Calculated properties

| crystal | space group | case | method | remark | result | measured |
|---|---|---|---|---|---|---|
| hcp hafnium | P6<sub>3</sub>/mmc, #194 | - | r²SCAN | - | theoretical E<sub>gap</sub> 0.00 eV | band gap = 0 eV (a metal, no gap) |
| In<sub>5</sub>P<sub>4</sub>Sb | Cm, #8 | uniaxial strain ε = +1% along [100] | HSE06 | - | theoretical smallest valence-to-conduction band gap at the same k-point 0.676 eV; energy relative to the unstrained structure 0.852 meV/atom; uniaxial stress σ (positive in tension) 1.000 GPa | - |
| Cu3Au-type VPt<sub>3</sub> | - | uniaxial strain ε = -1.5% along [001] | HISS | - | theoretical E<sub>gap</sub> 0.00 eV | - |
| D019 Fe<sub>3</sub>Ga | - | biaxially strained by +0.8% in the (10-10) plane | PET-OMat-S (machine-learned potential) | - | average volume per atom 12.3 Å^3/atom | unstrained Fe3Ga (Pm-3m): volume = 12.45 Å³/atom (diffraction) |
| Cu<sub>2</sub>Co<sub>2</sub>PtNi | P4/mmm, #123 | biaxially strained by +1% in the (001) plane | HSE06 | doubtful | lowest zone-center optical phonon frequency (negative if imaginary) -186.4 cm^-1 | - |
| L12 ZrRh<sub>3</sub> | Pm-3m, #221 | - | r²SCAN-L | - | theoretical E<sub>gap</sub> 0.00 eV | - |
| AlB<sub>2</sub>N<sub>3</sub> | I-4m2, #119 | +2.25% (110) biaxial strain, out-of-plane dimension fixed | SevenNet-0 (machine-learned potential) | - | energy relative to the unstrained structure 14.19 meV/atom; mean biaxial stress (tension positive) 13.27 GPa | - |
| HfSnO<sub>4</sub> | Cmmm, #65 | - | PBEsol | - | lowest zone-center optical phonon frequency (negative if imaginary) 116.2 cm^-1; average lattice thermal conductivity at 300 K 29.00 W/m·K; κ<sub>l</sub>,avg (300 K, no isotope scattering) 29.50 W/m·K | - |
| SrLa<sub>2</sub>Se<sub>2</sub>F<sub>4</sub> | I4/mmm, #139 | - | PBEsol | - | Debye temperature from elastic constants 338.6 K | - |
| Mg<sub>6</sub>Ag<sub>2</sub>Pd | P-3m1, #164 | - | r²SCAN+SOC | - | theoretical E<sub>gap</sub> 0.00 eV | - |
| Ti<sub>2</sub>GaGe<sub>3</sub> | Amm2, #38 | biaxially strained by +1.6% in the (001) plane | HSE06 | - | energy relative to the unstrained structure 7.281 meV/atom; mean biaxial stress (tension positive) 4.497 GPa | - |
| hafnium diselenide | R-3m, #166 | - | r²SCAN+rVV10 | without LO-TO splitting | ω<sub>max</sub>(Γ) 221 cm^-1 | - |
| PbZn<sub>4</sub>SSe<sub>4</sub> | I-4m2, #119 | - | MS1 | doubtful: it includes the strain energy of another functional's geometry | formation energy -0.58 eV per atom | - |
| 1T-tin(IV) selenide | P-3m1, #164 | - | HSE06+D3 | without LO-TO splitting | ω<sub>max</sub>(Γ) 259 cm^-1 | - |
| KAlSnO<sub>4</sub> | I-4, #82 | - | RPA@r²SCAN | - | formation energy -2.31 eV per atom | - |
| Sc3CuO6 | P-1 | - | r²SCAN | - | bulk modulus B 185 GPa | - |